HSE06 predicts that Cu$_4$AuIr in Pmmm has a calculated band gap of 0.0 eV.

MACE-MPA-0 (machine-learned potential) gives NbZrW2C4 in P-1 a shear modulus (Hill average) of 162.9 GPa, a Young's modulus (Hill average) of 423.3 GPa, a highest zone-centre vibration of the computed cell of 665.1 cm⁻¹, an energy relative to the P2/m order of 29.39 meV/atom, a Poisson's ratio (Hill average) of 0.299 and a longitudinal speed of sound in a polycrystal of 7.163 km/s.

PBEsol gives MnSn$_2$Te$_2$F$_2$ in P$\bar{4}$m2 a density of 6.208 g/cm³, a mean distance to the nearest neighbour of 2.560 Å, a lattice constant a of 4.077 Å, a lattice constant c of 9.421 Å and a mean distance from the Mn site to its 4 nearest neighbours of 2.640 Å.

HSE06 gives Cu$_5$Mg in P$\bar{6}$2m a calculated band gap of 0.0 eV.

PBEsol gives ZnAlSbSe in R3m (on the lattice of CdAlSbSe) (remark: doubtful: a control may not isolate what it is meant to, or may not be quite as described) a bulk modulus of 35 GPa.

optB88-vdW predicts that CoIrMnGe in F$\bar{4}$3m has a density of states within about 0.2 eV of the Fermi level of 0.275 states/eV per atom, a mean Fermi velocity of 5.576 10⁵ m/s, a spin polarisation near the Fermi level of 97.07 % and a largest spin moment on one atom of 3.295 μB.

MACE-MPA-0 (machine-learned potential) predicts that Ta3B2 in P4/mbm (-3% biaxial strain in the (110) plane) has an energy relative to the unstrained cell of 45.85 meV/atom and a mean in-plane stress, positive in tension of -19.86 GPa.

PBEsol+DMFT gives Ir$_3$Cr in P6$_3$/mmc (+1.5% axial strain in the [0001] direction) a largest lasting moment of a d shell in the paramagnet of 0.449 μB, a largest instantaneous moment of a d shell of 2.080 μB and a mass enhancement of the quasiparticles of 1.243.

rev-vdW-DF2 predicts that Ti$_2$I$_5$Br in Amm2 (+2% equibiaxial strain in (001)) has an energy relative to the unstrained cell of 2.391 meV/atom and a mean in-plane stress, positive in tension of 0.711 GPa.

r²SCAN predicts that Mg$_2$SrP$_2$ in I4/mmm has an electron effective mass of 0.30 m_e.

MACE-MPA-0 (machine-learned potential) gives KTaO3 in Pm-3m (-0.5% biaxial strain in the (110) plane) a volume of 13 Å³/atom. When unstrained KTaO3 (Pm-3m) is measured, the volume is 12.69 Å³/atom (298 K, diffraction).

PET-OMat-S (machine-learned potential) predicts that Pt$_4$Co$_2$Pd$_2$Fe in Cm has a formation energy of -0.1 eV/atom.

r²SCAN predicts that Sn$_3$Ge$_{12}$C in P3m1 has a density of 5.419 g/cm³, a mean distance to the nearest neighbour of 2.419 Å, a lattice constant a of 4.052 Å, a lattice constant c of 26.72 Å and a mean distance from the C site to its 4 nearest neighbours of 2.293 Å.

optPBE-vdW gives ZnN$_6$ in C2 (-2% equibiaxial strain in (001)) (remark: doubtful) an electron effective mass of 1.63 m_e.

HSE06 predicts that V$_5$MgO$_{12}$ in C2 (-2% axial strain in the [100] direction) has a largest spin moment on one atom of 2.149 μB, an energy relative to the unstrained cell of 1.560 meV/atom and a uniaxial stress, positive in tension of -1.867 GPa.

r²SCAN predicts that Ga$_2$Sb$_4$P$_5$As in P3m1 (remark: doubtful: it relaxed to a cell whose proportions differ from the given one's by over 8%) has a calculated smallest direct gap of 0.531 eV.